r²SCANh predicts that AlN5PSc2Y3 (P1) (middle dopant–dopant configuration) has a computed largest energy gap near the Fermi level of 1.014 eV and a computed energy gap between occupied and unoccupied states of 1.014 eV.

DFT (LDA) predicts that Br3SnTl (R3c) has a computed largest energy gap near the Fermi level of 1.338 eV and a computed energy gap between occupied and unoccupied states of 1.338 eV.

DFT-HSE06 predicts that As3Ga2In (P31m) has a computed largest energy gap near the Fermi level of 0.689 eV and a computed energy gap between occupied and unoccupied states of 0.689 eV.

DFT (LDA) gives a neutral Au vacancy in Ba2AuO2I (R-3m) (24-atom cell) a computed largest energy gap near the Fermi level of 2.172 eV and a computed energy gap between occupied and unoccupied states of 0.000 eV.

HLE17 predicts that the neutral O_i defect in GaIn2O6Sc (Cm) (30-atom supercell) has a computed largest energy gap near the Fermi level of 2.824 eV and a computed energy gap between occupied and unoccupied states of 2.824 eV.

In the lab, In0.4Ga0.6N (alloy, P63mc) shows a band gap of 2.05 eV (film, optical transmission). DFT-HSE06 gives the Cd_Ga defect (site 2 of 2) in ordered In0.4Ga0.6N (Imm2) (1 in every 9 substituted) (remark: doubtful: the run may have ended in a false, metastable or unconverged electronic or spin state) a computed largest energy gap near the Fermi level of 1.056 eV, a computed energy gap between occupied and unoccupied states of 0.000 eV, a total spin moment m_s of the cell of 0.500 Bohr magnetons and a largest on-site spin moment of 0.152 Bohr magnetons.

DFT-HSE06 predicts that the neutral V_O defect (site 4 of 4) in MnNaO4 (P21/c) (24-atom supercell) (remark: doubtful) has a computed largest energy gap near the Fermi level of 2.215 eV.

CAM-B3LYP predicts that Cu2S5Sr2U (C2/m) (remark: doubtful) has a computed largest energy gap near the Fermi level of 4.268 eV.

r²SCAN+rVV10 gives the neutral V_Sb defect (site 2 of 3) in ordered In0.5Al0.5As0.25Sb0.75 (Pm) (32-atom supercell) a computed largest energy gap near the Fermi level of 0.234 eV and a computed energy gap between occupied and unoccupied states of 0.000 eV.

DFT-r2SCAN predicts that the neutral V_Sr defect in Br3KSr (R-3) (30-atom supercell) (remark: doubtful) has a computed largest energy gap near the Fermi level of 2.463 eV.

HSE12 predicts that a freestanding sheet of MoS6SnW (remark: doubtful: the k-mesh, or the interpolation on it, may be too coarse) has a computed largest energy gap near the Fermi level of 1.373 eV and a computed energy gap between occupied and unoccupied states of 1.373 eV.

DFT-r2SCAN predicts that the neutral Si_Ge defect (site 7 of 7) in Ge7Si5 (Pm) (24-atom supercell) has a computed largest energy gap near the Fermi level of 0.722 eV and a computed energy gap between occupied and unoccupied states of 0.722 eV.

As measured, undoped BCuS2 (I-42d) has a band gap of 3.61 eV (powder, UV-Vis diffuse reflectance). DFT-r2SCAN gives the Li_B defect in chalcopyrite BCuS2 (1 in every 10 substituted) a computed largest energy gap near the Fermi level of 2.181 eV and a computed energy gap between occupied and unoccupied states of 0.000 eV.

In experiments on undoped Ba5Nb4O15 (P-3m1), the band gap is 3.59 eV (powder, UV-vis diffuse reflectance). DFT-HSE06 predicts that the Bi_Nb defect (6-fold site) in hexagonal perovskite Ba5Nb4O15 (1 in every 4 substituted) has a computed largest energy gap near the Fermi level of 3.354 eV and a computed energy gap between occupied and unoccupied states of 3.354 eV.

DFT-r2SCAN predicts that the Ge_Sn defect (site 1 of 3) in F5OSn2 (C2/m) (doped with 25% germanium) has a computed largest energy gap near the Fermi level of 2.631 eV and a computed energy gap between occupied and unoccupied states of 2.631 eV.

r²SCAN+rVV10 gives the Pd_Rh defect in K4O5Rh (I4) (1 in every 4 substituted) a computed largest energy gap near the Fermi level of 0.429 eV and a computed energy gap between occupied and unoccupied states of 0.429 eV.

r²SCAN50 predicts that Cd2MgSeTe2 (P3m1) has a computed largest energy gap near the Fermi level of 3.639 eV and a computed energy gap between occupied and unoccupied states of 3.639 eV.

B3PW91 predicts that the neutral V_La defect (site 1 of 2) in La2NaO6Ta (R3) (30-atom supercell) (remark: doubtful: the cell, or its vacuum, may be too small for this result) has a computed largest energy gap near the Fermi level of 2.905 eV, a computed energy gap between occupied and unoccupied states of 2.650 eV and a largest on-site spin moment of 0.874 Bohr magnetons.

r²SCAN0 predicts that the Si_Al defect in AlB2N3 (P63mc) (doped with 12.5% silicon) has a computed largest energy gap near the Fermi level of 4.625 eV, a computed energy gap between occupied and unoccupied states of 0.000 eV, a total spin moment m_s of the cell of 1 Bohr magnetons and a largest on-site spin moment of 0.051 Bohr magnetons.

optB88-vdW gives ordered W0.25Mo0.75Se1.5Te0.5 (Cm) a computed largest energy gap near the Fermi level of 0.719 eV and a computed energy gap between occupied and unoccupied states of 0.719 eV.

DFT-HSE06 gives the Hf_Ti defect in O4SiTi (F-43m) (doped with 12.5% hafnium) a computed largest energy gap near the Fermi level of 5.928 eV and a computed energy gap between occupied and unoccupied states of 5.928 eV.

r²SCAN+D3(BJ) gives the neutral N_i defect in AlGaIn4N6 (P3) (36-atom supercell) (remark: doubtful) a computed largest energy gap near the Fermi level of 0.356 eV.

DFT-HSE06 gives the neutral H_i defect in ordered CdSe0.5Te0.5 (P3m1) (36-atom supercell) a computed largest energy gap near the Fermi level of 1.022 eV and a computed energy gap between occupied and unoccupied states of 0.000 eV.

DFT-HSE06 predicts that P substituting for Se in Rb2Cd2OSe2 (C2/m) (1 in 8) has a computed largest energy gap near the Fermi level of 1.049 eV, a computed energy gap between occupied and unoccupied states of 0.818 eV, a total spin moment m_s of the cell of 1 Bohr magnetons and a largest on-site spin moment of 0.298 Bohr magnetons.

RS-DDH predicts that Ru substituting for Ge (6-fold site) in Ge3N4 (I41/amd) (1 in 12) has a computed largest energy gap near the Fermi level of 2.036 eV, a computed energy gap between occupied and unoccupied states of 2.036 eV, a total spin moment m_s of the cell of 2 Bohr magnetons and a largest on-site spin moment of 1.539 Bohr magnetons.

DFT-HSE06 gives BaH2At (Cm) (remark: doubtful: it relaxed to a cell whose proportions differ from the given one's by over 8%) a computed largest energy gap near the Fermi level of 4.008 eV and a computed energy gap between occupied and unoccupied states of 4.008 eV.

rVV10 gives Hf substituting for Sb in CdSb2Se4 (C2/m) (1 in 12) a computed largest energy gap near the Fermi level of 0.463 eV and a computed energy gap between occupied and unoccupied states of 0.000 eV.

DFT-HSE06 gives In substituting for Y (site 3 of 3) in Y5ScN6 (C2/m) (1 in 15) a computed largest energy gap near the Fermi level of 1.302 eV and a computed energy gap between occupied and unoccupied states of 1.302 eV.

Measurements on RbAuI4O12 (C2) find a band gap of 2.5 eV. DFT-r2SCAN predicts that RbAuI4O12 (C2) has a computed largest energy gap near the Fermi level of 2.640 eV and a computed energy gap between occupied and unoccupied states of 2.640 eV.

DFT-HSE06 gives the Ge_Si defect in wurtz-stannite Cu2FeS4Si (1 in every 4 substituted) a computed largest energy gap near the Fermi level of 1.947 eV, a computed energy gap between occupied and unoccupied states of 1.947 eV, a total spin moment m_s of the cell of 16 Bohr magnetons and a largest on-site spin moment of 3.488 Bohr magnetons.

As measured, undoped O3SrTi (perovskite, Pm-3m) has a band gap of 3.3 eV. DFT-HSE06 predicts that the Zr_Sr defect in cubic O3SrTi (Pm-3m) (1 in every 8 substituted) (remark: doubtful: the cell's symmetry or starting geometry may have kept it from a lower structure) has a computed largest energy gap near the Fermi level of 3.233 eV, a computed energy gap between occupied and unoccupied states of 0.000 eV, a total spin moment m_s of the cell of 2 Bohr magnetons and a largest on-site spin moment of 0.413 Bohr magnetons.

PBEsol0 predicts that the Co_Rh defect in H4Li3Rh (Cmcm) (1 in every 8 substituted) (remark: doubtful) has a computed largest energy gap near the Fermi level of 1.419 eV and a computed energy gap between occupied and unoccupied states of 1.419 eV.